Crystal; Symmetry; System; Theory; Remark; Result; measured
MgY3C; #221; -; DFT (r2SCAN); doubtful; electrical resistivity at 300 K 226 μΩ cm; -
Ta2Hf3VC3; P3m1; -; DFT (PBEsol); -; lowest Γ-point phonon frequency excluding acoustic modes (imaginary reported as negative) -35.73 cm⁻¹; -
AgNi4Zn5; P4/mmm; -; TM; doubtful: it includes the strain energy of another functional's geometry; enthalpy of formation -0.2 eV per atom; -
K4CdP2; #166; -; PET-OMAD-S (machine-learned potential); -; cell volume per atom 35 Å^3/atom; -
ZnTlF6; #2; on the lattice of HgTlF6; r2SCAN+D3(BJ); -; electronic density of states near the Fermi level (within about 0.2 eV) 0.561 states/eV per atom; -
Ga3TeSe2; #8; -; PET-OMAD-S+D3(BJ) (machine-learned potential); without LO-TO splitting; highest optical phonon frequency at Γ 299 cm⁻¹; -
YAlO3; #156; -; GAM; -; me* 0.43 mₑ; -
ZrCo2P2; #139; -; PBEsol+DMFT; -; calculated band gap Eg 0.0 eV; -
Mg2NiAg; #225; on the lattice of Mg2PtAg; DFT (r2SCAN); -; magnetic moment per atom 0.0 μ_B/atom; -
BeAg2I2Br2; Fmm2; -; hybrid DFT (HSE06); doubtful: it includes the strain energy of another functional's geometry; ΔE_mix vs. I-42m BeAg2I4 and I-42m BeAg2Br4 0.233 meV per atom; -
TaRh3; #166; -; WC; -; electronic density of states near the Fermi level (within about 0.4 eV) 0.596 states/eV per atom; -
MnNiP4; #10; -; DFT (r2SCAN); -; enthalpy of formation -0.4 eV per atom; -
Cd3ZnTe2S2; #25; -; rSCAN; doubtful: it includes the strain energy of another functional's geometry; enthalpy of formation -0.6 eV per atom; -
CeAgGe; #186; -; rev-vdW-DF2; -; cell volume per atom 22 Å^3/atom; volume = 22.98 Å³/atom (diffraction)
HfAuAl; #216; -; DFT (r2SCAN); -; me* 0.39 mₑ; -
CaRuCoAs2; #119; -; DFT (PBEsol); -; electrical resistivity at 300 K 50 μΩ cm; -
InGa2AlSb2As2; #8; -; DFT (PBEsol); -; cell volume per atom 27 Å^3/atom; -
PoAl2S4; #87; -; r2SCAN+D3(BJ); -; "average high-frequency dielectric constant 5.863; zero-frequency electronic refractive index (directional average) 2.421; birefringence (ne − no) -0.453"; -
half-Heusler CoNbSb; -; -; PBEsol+SOC; -; electronic density of states near the Fermi level (within about 0.2 eV) 1.559 states/eV per atom; -
Ta4Cr3; #139; on the lattice of Ta4Mo3; hybrid DFT (HSE06); -; electronic density of states near the Fermi level (within about 0.2 eV) 0.968 states/eV per atom; -
InAl3N2As2; #156; -; hybrid DFT (HSE06); -; cell volume per atom 17 Å^3/atom; -
SrYAl4; F-43m; -1% biaxial strain in the (110) plane; DFT (r2SCAN); -; lowest Γ-point phonon frequency excluding acoustic modes (imaginary reported as negative) 141.5 cm⁻¹; -
CuTa2Sb3; #115; -; DFT-LDA; without LO-TO splitting; highest optical phonon frequency at Γ 206 cm⁻¹; -
LiAgCdSiSe3Te; #1; -; SevenNet-l3i5 (machine-learned potential); -; "arithmetic mean of the Voigt and Reuss shear moduli 11.86 GPa; Hill-averaged Young's modulus 31.87 GPa; highest phonon frequency at q = 0 for the cell used in the calculation 395.6 cm⁻¹; ΔE_mix vs. Cm Ag2CdSiSe3Te and Cm Li2CdSiSe3Te -1.251 meV per atom; Poisson's ratio (Voigt–Reuss–Hill average) 0.344; speed of sound (longitudinal, polycrystalline) 3.238 km s⁻¹"; -
Pb5SSe3Te; #160; -; DFT (PBEsol); -; lowest Γ-point phonon frequency excluding acoustic modes (imaginary reported as negative) 31.41 cm⁻¹; -
CuF3; #167; -2.4% biaxial strain in the (10-10) plane; WC; without LO-TO splitting; highest optical phonon frequency at Γ 566 cm⁻¹; -
Ba3In2O6; I4/mmm; +2% biaxial strain in the (110) plane; DFT (PBEsol); -; static dielectric constant κ 35; -
Ag2Pb2S3; #12; -; hybrid DFT (HSE06); -; average distance from the Ag site to its 4 nearest neighbors 2.650 Å; -
Ca2AuAg; #123; -; optPBE-vdW; without LO-TO splitting; highest optical phonon frequency at Γ 190 cm⁻¹; -
KGaSnSeS3; #1; on the lattice of KGaGeSeS3; hybrid DFT (HSE06); -; calculated band gap Eg 3.1 eV; -
T′-La2CuO4; I4/mmm; -1.5% biaxial strain in the (100) plane; HISS; -; cell volume per atom 14 Å^3/atom; unstrained La2CuO4 (Cmce): volume = 13.63 Å³/atom (diffraction)
P2Te2O7; #12; -; r2SCAN+rVV10; -; me* 0.54 mₑ; -